DFT results

Q: What does vdW-DF-C09 give for CsKZnSe2 (P-4m2)?
A: The formation enthalpy is -0.67 eV per atom.

Q: What does DFT-PBE give for HfSi5N8 (I-4) (remark: doubtful: it includes the strain energy of another functional's geometry)?
A: The formation enthalpy is -0.88 eV per atom.

Q: What does DFT-PBE give for SrCu2B2O6 (I4/mcm) (remark: not the ground state)?
A: The formation enthalpy is -1.87 eV per atom.

Q: What does DFT (LDA) give for PdPtSi2 (P21/m)?
A: The formation enthalpy is -0.70 eV per atom.

Task: estimate the DFT-PBEsol result for ZrTi3MoN5 (R3m).
Answer: formation enthalpy -1.61 eV per atom

Q: What does PET-OMAD-S+D3(BJ) (machine-learned potential) give for InGaSbAs (P3m1)?
A: The formation enthalpy is -0.05 eV per atom.

Q: What does PET-OMat-S (machine-learned potential) give for GeSn5N8 (Pm)?
A: The formation enthalpy is 0.23 eV per atom.

Task: estimate the PBE+U result for LiMnBiF6 (P321).
Answer: formation enthalpy -2.88 eV per atom

Task: estimate the SevenNet-l3i5 (machine-learned potential) result for Cd2MgS2Se (P3m1).
Answer: formation enthalpy -0.87 eV per atom

Q: What does PBE+D3(BJ) give for KNa2SbI6 (P4/m)?
A: The formation enthalpy is -1.05 eV per atom.

Task: estimate the SevenNet-0+D3(BJ) (machine-learned potential) result for MgZn2O3 (P63mc).
Answer: formation enthalpy -1.90 eV per atom

Q: What does DFT-PBEsol give for ScRh3Co3P4 (Pm)?
A: The formation enthalpy is -0.90 eV per atom.

Q: What does SevenNet-0 (machine-learned potential) give for MgMnGe2N4 (Cm)?
A: The formation enthalpy is -0.09 eV per atom.

Q: What does DFT-PBEsol give for Cs4Si3Se3 (Fmm2)?
A: The formation enthalpy is -0.50 eV per atom.

Task: estimate the DFT-PBEsol result for GeSnO4 (P-4m2).
Answer: formation enthalpy -1.51 eV per atom

Task: estimate the DFT (LDA) result for B3N2P (C2/m).
Answer: formation enthalpy -0.82 eV per atom

Q: What does DFT-PBE give for Y2PdZnSn4 (P4/mmm) (remark: doubtful: it includes the strain energy of another functional's geometry)?
A: The formation enthalpy is -0.51 eV per atom.

Q: What does PBEsol+D3(BJ) give for InGaN2 (P3m1) (P3m1 order with 12% unlike pairs) (remark: doubtful: it includes the strain energy of another functional's geometry)?
A: The formation enthalpy is -0.45 eV per atom.

Q: What does vdW-DF2 give for Zr3GeO8 (C2/m)?
A: The formation enthalpy is -3.14 eV per atom.

Q: What does DFT (LDA) give for Ru6PtNiSi4 (Pm) (remark: doubtful: it includes the strain energy of another functional's geometry)?
A: The formation enthalpy is -0.41 eV per atom.

Q: What does DFT-r2SCAN give for Si3GeO8 (C2) (remark: doubtful: it includes the strain energy of another functional's geometry)?
A: The formation enthalpy is -2.62 eV per atom.

Task: estimate the vdW-DF result for InGaTe2 (I222).
Answer: formation enthalpy -0.36 eV per atom

Measurements on YTaO4 (P2/c) find a formation enthalpy of -2067 kJ/mol (M' monoclinic, powder, 298 K, oxide melt solution calorimetry with literature oxide enthalpies).
Task: estimate the DFT (LDA) result for M'-type YTaO4 (initial space group P2/c) (remark: doubtful: it includes the strain energy of another functional's geometry).
Answer: formation enthalpy -3.66 eV per atom

Task: estimate the DFT-PBEsol result for ZrHf3Si4 (Pmmm).
Answer: formation enthalpy -0.57 eV per atom